{"compound": "hexagonal ZrMoS4", "space_group": "P-6m2", "system": "+3% biaxial strain parallel to (0001)", "method": "rev-vdW-DF2", "strain component in the direction normal to (0001) [%]": -1.181}
{"compound": "NaSbSeTe", "system": "atomically thin sheet, uniaxial strain of +2.4% parallel to the shortest primitive vector, no Poisson relaxation", "method": "rev-vdW-DF2", "electron affinity (EA) [eV]": 4.68}
{"compound": "trigonal K2PtC2", "space_group": "P-3m1", "method": "optB88-vdW", "electron band mass [mₑ]": 0.26}
{"compound": "tetragonal LiBiSn2O6", "space_group": "P4/mmm", "method": "GGA-PBEsol", "electron band mass [mₑ]": 0.34}
{"compound": "ZrS3", "space_group": "P21/m", "method": "PBE+D3(BJ)", "⟨dNN⟩ (Zr site, 8-fold coordination) [Å]": 2.625}
{"compound": "cubic V4N", "space_group": "Pm-3m", "method": "GGA-PBEsol", "E_f [eV/atom]": -0.56}
{"compound": "ScSbSeTe2", "system": "atomically thin sheet, +4% in-plane biaxial strain", "method": "LDA", "remark": "doubtful", "ionisation energy [eV]": 5.64}
{"compound": "8H-SiC", "system": "-0.8% biaxial strain parallel to (10-10)", "method": "GGA-PBEsol", "theoretical smallest direct gap [eV]": 2.722, "observed": "unstrained SiC (cubic, F-43m): smallest direct gap 6.0 eV (300 K)"}
{"compound": "orthorhombic WRuIrCo", "space_group": "Pmmm", "system": "cell parameters taken from NbRuIrCo", "method": "RPBE", "theoretical band gap [eV]": 0.00}
{"compound": "trigonal MgPbSe2", "space_group": "P3m1", "method": "LDA", "hole conductivity effective mass (directional harmonic mean) [mₑ]": 0.506}
{"compound": "tetragonal YTaO4", "space_group": "P-4m2", "system": "at 7.5 gigapascals", "method": "GGA-PBE", "volume [A^3/atom]": 11.2, "observed": "YTaO4 (P2/c) at ambient pressure: volume 12.25 Å³/atom (diffraction)"}
{"compound": "cubic ordered KTa0.5Nb0.5S3", "space_group": "Fm-3m", "method": "GGA-PBEsol", "remark": "doubtful: it includes the strain energy of another functional's geometry", "E_f [eV/atom]": -1.02}
{"compound": "tetragonal ordered In0.5Ga0.5P", "space_group": "P-4m2", "system": "cell parameters taken from InGaAs2", "method": "vdW-DF2", "lowest zone-center optical phonon frequency (negative if imaginary) [cm⁻¹]": 70.57}
{"compound": "cubic GdPd3", "space_group": "Pm-3m", "system": "-0.8% biaxial strain parallel to (110)", "method": "GGA-PBEsol", "net magnetization [μ_B/atom]": 1.78, "observed": "unstrained GdPd3 (cubic AuCu3 type, Pm-3m): saturation moment per atom 1.75 μB (1.8 K, isothermal magnetisation)"}
{"compound": "Cd4SSe2Te", "space_group": "P3m1", "system": "+1% biaxial strain in the (0001) plane, other dimensions held", "method": "GGA-PBE", "remark": "doubtful: the gap is so narrow that the bands may be crossed or inverted", "theoretical smallest direct gap [eV]": 0.062}
{"compound": "orthorhombic Ge2CO6", "space_group": "C222", "method": "mBJ", "remark": "doubtful", "hole conductivity effective mass (directional harmonic mean) [mₑ]": 4.463}